First-principles data

We ran hybrid DFT (HSE06) on Na3Fe2O6 (space group C2) and found that its calculated least direct gap is 1.88 eV.
Experimentally, Zn5Rb2Sb4 (Cmcm) has a volume of 26.49 Å³/atom (200 K, diffraction). We ran r²SCAN+rVV10 on Zn$_5$Rb$_2$Sb$_4$ (space group Cmcm, #63) and found that its volume is 26.2 Å³ per atom.
We ran r²SCAN+rVV10 on HgGeSe (space group P3m1) and found that its gap slope with pressure is -635 meV/GPa, its calculated gap slope with log volume is 11.6 eV, its calculated least direct gap slope with log volume is 5.32 eV and its hydrostatic bulk modulus is 18.2 GPa.
We ran DFT (r2SCAN) on Pd$_2$HfMg$_2$ (space group Cmmm, #65) and found that its volume is 19.6 Å³ per atom.
We ran DFT (r2SCAN) on SnCoHo (space group Pnma, #62) and found that its mean Bader basin volume (Ho) is 17.3 Å³, its mean Bader basin volume (Co) is 17.6 Å³ and its mean Bader basin volume (Sn) is 27.0 Å³.
When Na2Co3O6 (space group C2/m) is calculated with r²SCAN+U, the distance to the next valence band of its spin is 0.00 eV.
When TiCoCs$_2$S$_4$ (space group Fddd, #70) is calculated with r²SCAN+rVV10, the mean electron mass is 32.00 electron masses.
We ran DFT (r2SCAN) on Ga$_3$In$_8$Ag$_2$ (space group Cmmm, #65) and found that its colour CIELAB (L*) is 93, its colour CIELAB (a*) is 0.00, its colour CIELAB (b*) is 0.00 and its colour CIELAB (C*) is 0.00.
We ran DFT (r2SCAN) on CaPt2ZnSi2 (space group P-3m1) and found that its mean Bader charge (Ca) is 1.46 e, its mean Bader charge (Pt) is -1.72 e, its mean Bader charge (Zn) is 0.62 e and its mean Bader charge (Si) is 0.68 e.
We ran r²SCAN+rVV10 on Cu$_2$GeTe$_2$ (space group C2/c, #15) and found that its states at the Fermi level is 0.014 per eV per atom.
We ran DFT (r2SCAN) on ZrKFr$_2$OF$_5$ (space group I4mm, #107) and found that its nearest neighbours (Zr–O) is 1.86 Å, its nearest neighbours (Zr–F) is 2.08 Å, its nearest neighbours (K–F) is 2.62 Å and its nearest neighbours (Fr–F) is 3.27 Å.
We ran r²SCAN+rVV10 on C$_{12}$H$_{16}$N$_6$Zn (space group Fddd, #70) and found that its mean Bader charge (Zn) is 1.22 e, its mean Bader charge (C) is 0.38 e, its mean Bader charge (N) is -1.35 e and its mean Bader charge (H) is 0.14 e.
When Y2MgIr4Si3 (space group P-4m2) is calculated with DFT (r2SCAN), the energy of formation is -1.02 eV per atom.
We ran DFT (r2SCAN) on PuPdBa$_2$O$_6$ (space group Fm$\bar{3}$m, #225) and found that its nearest neighbours (Pd–O) is 2.07 Å, its nearest neighbours (Pu–O) is 2.13 Å and its nearest neighbours (Ba–O) is 2.97 Å.
We ran r²SCAN+rVV10 on CsHgBr3 (space group C2/c) and found that its energy of formation is -1.19 eV per atom.
We ran DFT (r2SCAN) on Ba4Al3Ge5 (space group P-6m2) and found that its interband ε2 (0.5 eV) is 9.0, its interband ε2 (0.75 eV) is 16, its interband ε2 (1 eV) is 18, its interband ε2 (1.25 eV) is 12, its interband ε2 (1.5 eV) is 10 and its interband ε2 (2 eV) is 12.